Formula; Space group; Case; Theory; Remark; Cell volume per atom [A^3/atom]; expt.
rhombohedral NaTmSe2; R-3m; -; r2SCAN; -; 25; -
tetragonal ZrSnO4; P-4m2; (1,1) superlattice; BEEF-vdW; -; 12; -
trigonal V2Cr2GaSnC2; P3m1; (1,1) superlattice; r2SCAN; doubtful; 13; -
Sr4Pt2AuZn; P-6m2; -; PET-OMat-S (machine-learned potential); -; 35; -
trigonal SiGeS4; P-3m1; (1,1) superlattice; HSE06+D3; -; 19; -
MoSi2-type Au2Al; -; -; PET-OMAD-S (machine-learned potential); -; 16; -
orthorhombic SnPbBiSbO4Cl2; Amm2; (1,1) superlattice; LAK; -; 20; -
Ti6AgAu; F4132; 2 + 2 superlattice; BEEF-vdW; -; 17; -
tetragonal Y2FeAg; P4/mmm; -; PBEsol; -; 20; -
Sr2Ag4ZnGe3; P-4m2; -; PET-OMAD-S (machine-learned potential); -; 21; -
orthorhombic Cr2HfZrTa2C6; Pmn2_1; (2,2) superlattice; SevenNet-0 (machine-learned potential); not the ground state; 11; -
monoclinic Y4PTeSe2; P2/m; -; r2SCAN; -; 25; -
orthorhombic CdTiAlGa; Pmm2; (2,2) superlattice; MACE-MPA-0 (machine-learned potential); -; 17; -
AlSe; Fm-3m; -; LDA; -; 19; -
orthorhombic Hf2CuPd; Pmm2; (3,3) superlattice; HSE06; -; 18; -
rhombohedral Hf2GaB; R3m; -; PET-OMat-S (machine-learned potential); -; 18; -
Rb2Pt3Se4; Fmmm; -; PBEsol; -; 27; -
rock-salt YN; Fm-3m; -; HSE06; -; 15; volume 14.50 Å³/atom (diffraction)
cubic PtCu3; Pm-3m; -; r2SCAN; -; 13; -
cubic LaAu4Ag; F-43m; -; HSE06; -; 21; -
2H-tin disulfide; P-3m1; -; LDA; -; 22; -
tetragonal La2Lu2SiGeO; I4mm; (1,1) superlattice; HSE06; -; 23; -
NaYbSe2; P63/mmc; -; HSE06; -; 25; NaYbSe2 (R-3m): volume 24.67 Å³/atom (298 K, diffraction)
Mn2Pd4SiGe; Amm2; 1 + 1 superlattice; PBEsol; -; 14; -